The (110) surface of Mo2CoS4 [C2/m] (9.2 Å film) was studied in BLYP, where its work function equals 4.64 eV.
An atomically thin sheet of 1T-S2Ta [P-3m1, no. 164] (1-layer-thick film) was studied in LDA, where its work function equals 5.33 eV. In experiments on S2Ta (P-3m1), the work function is 5.2 eV.
A (111)-oriented film of Au3Cu (approximately 9 Å thick) was studied in PBE, where its work function equals 5.08 eV.
B2NP (11-20) [R3m, no. 160] (10.1 Å thick film) was studied in PBEsol, where its work function equals 4.77 eV.